Computed values

In the lab, ZnAl2Se4 (I-4) shows a volume of 23.58 Å³/atom (diffraction). With r2SCAN+rVV10, we obtain for defect chalcopyrite ZnAl2Se4 an average volume per atom of 23.8 Å³ per atom. Calculations on Ta3Mo5 [P4/mmm] with DFT-r2SCAN yield an average volume per atom of 16.4 Å³ per atom. Calculations on MgCdS2 [P-4m2] with DFT-r2SCAN yield an average volume per atom of 24.0 Å³ per atom. With r2SCAN+rVV10, we obtain for NaIn5S8 [F-43m] an average volume per atom of 23.2 Å³ per atom. In experiments on AgInSe2 (I-42d), the volume is 27.00 Å³/atom (diffraction). With DFT-r2SCAN, we obtain for chalcopyrite AgInSe2 [I-42d] an average volume per atom of 28.1 Å³ per atom. Measurements on Ag2HgO2 (P43212) find a volume of 16.05 Å³/atom (diffraction). Calculations on Ag2HgO2 [P43212] with HSEsol yield an average volume per atom of 15.9 Å³ per atom. Calculations on Y3Pd2Si3 [Cmcm] with DFT-r2SCAN yield an average volume per atom of 19.6 Å³ per atom. With r2SCAN+rVV10, we obtain for SrAg2GeSe4 [I222] an average volume per atom of 25.1 Å³ per atom. Calculations on CdZnSe2 [Pna21] with r2SCAN+rVV10 yield an average volume per atom of 25.2 Å³ per atom. Calculations on Zn2NBr [Pna21] with DFT-r2SCAN yield an average volume per atom of 18.0 Å³ per atom. With DFT-r2SCAN, we obtain for LiYSe2 [R-3m] an average volume per atom of 23.2 Å³ per atom. With DFT-r2SCAN, we obtain for CaZnGa4 [Cmcm] an average volume per atom of 18.9 Å³ per atom. Calculations on La3Cu2Sn3 [Cmcm] with DFT-r2SCAN yield an average volume per atom of 26.0 Å³ per atom. In the lab, SrBON (P21/c) shows a volume of 12.76 Å³/atom (diffraction). Calculations on SrBON [R-3c] with DFT-r2SCAN yield an average volume per atom of 12.8 Å³ per atom. In experiments on CaAl2O4 (P21/c), the volume is 12.76 Å³/atom (diffraction). With r2SCAN+rVV10, we obtain for CaAl2O4 [P21/m] an average volume per atom of 10.3 Å³ per atom. Calculations on Y2TeSe2 [Immm] with rev-vdW-DF2 yield an average volume per atom of 31.5 Å³ per atom. With DFT-r2SCAN, we obtain for BaPt2Sn2 [P21/m] an average volume per atom of 24.3 Å³ per atom. With DFT-r2SCAN, we obtain for Y3NiGa10 [Pmmm] an average volume per atom of 18.7 Å³ per atom. With r2SCANh, we obtain for SmSbO4 [P-1] an average volume per atom of 12.9 Å³ per atom. Calculations on La2CdSi2 [P4/mbm] with r2SCAN+rVV10 yield an average volume per atom of 25.0 Å³ per atom. With r2SCAN+rVV10, we obtain for MgHg3Se4 [P-43m] an average volume per atom of 28.2 Å³ per atom. With r2SCAN+rVV10, we obtain for Sc2BiTe [R-3m] an average volume per atom of 26.0 Å³ per atom. With DFT-r2SCAN, we obtain for TbZnAl [P63/mmc] an average volume per atom of 20.7 Å³ per atom. Calculations on Th2CI3 [Ibam] with DFT-r2SCAN yield an average volume per atom of 32.5 Å³ per atom.